{"compound": "cadmium metavanadate", "space_group": "Amm2, no. 38", "method": "r²SCAN", "cell volume per atom [Å³/atom]": 17.2, "expt.": "CdV2O6 (C2/m): volume 12.01 Å³/atom (diffraction)"}
{"compound": "N-niobia", "system": "(001) biaxial strain, ε = -2.4%", "method": "r²SCAN", "remark": "doubtful: the cell isn't fully relaxed", "average electron effective mass [mₑ]": 0.80, "expt.": "Nb2O5 (α): electron mass 4 m_e (oxygen-deficient, n-type, Seebeck effect)"}
{"compound": "intermetallic TiTa2Mo", "space_group": "Fm-3m, no. 225", "method": "WC", "remark": "doubtful: it includes the strain energy of another functional's geometry", "total energy with respect to the Immm structure [meV/atom]": 19.40}
{"compound": "GaIn4AsP4", "space_group": "R3m", "method": "rMS-RPBEl", "average electron effective mass [mₑ]": 0.06}
{"compound": "intermetallic Cr3Co4Sn2", "space_group": "P-3m1, no. 164", "method": "PET-OMat-S (machine-learned potential)", "remark": "not the ground state", "lowest zone-centre optic mode frequency (negative when imaginary) [1/cm]": 87.48}
{"compound": "Ba2UCrO6", "space_group": "Fm-3m", "method": "GGA-PBEsol", "G_VRH [GPa]": 77.27, "polycrystalline Young's modulus (Hill) [GPa]": 198.8, "ν (Hill average)": 0.286, "longitudinal wave velocity of the polycrystalline aggregate [km s⁻¹]": 5.733, "transverse elastic wave velocity in the polycrystal [km s⁻¹]": 3.139, "Debye temperature derived from elastic moduli [K]": 432.4}
{"compound": "AgCuHgGeS4", "space_group": "I-4, no. 82", "method": "GGA-PBEsol", "E_f [eV atom⁻¹]": -0.28}
{"compound": "CaAsP2", "space_group": "P-1, no. 2", "method": "r²SCAN", "transverse elastic wave velocity in the polycrystal [km s⁻¹]": 3.064, "Debye temperature derived from elastic moduli [K]": 363.5}
{"compound": "C6H6Se6", "space_group": "P21/c", "method": "r2SCANh", "calculated band gap [eV]": 2.82}
{"compound": "intermetallic Ti4CoAu3", "space_group": "P4/mmm, no. 123", "method": "v2-sregTM", "remark": "doubtful", "total magnetic moment per atom [μ_B/atom]": 0.45}
{"compound": "strontium bismuth sulfide Sr4Bi2S", "space_group": "I4/mmm, no. 139", "method": "GGA-PBEsol", "remark": "without LO-TO splitting", "ω_max(Γ) [1/cm]": 332}
{"compound": "rhombohedral Lu6MoO12", "method": "HSE", "calculated direct band gap [eV]": 3.711}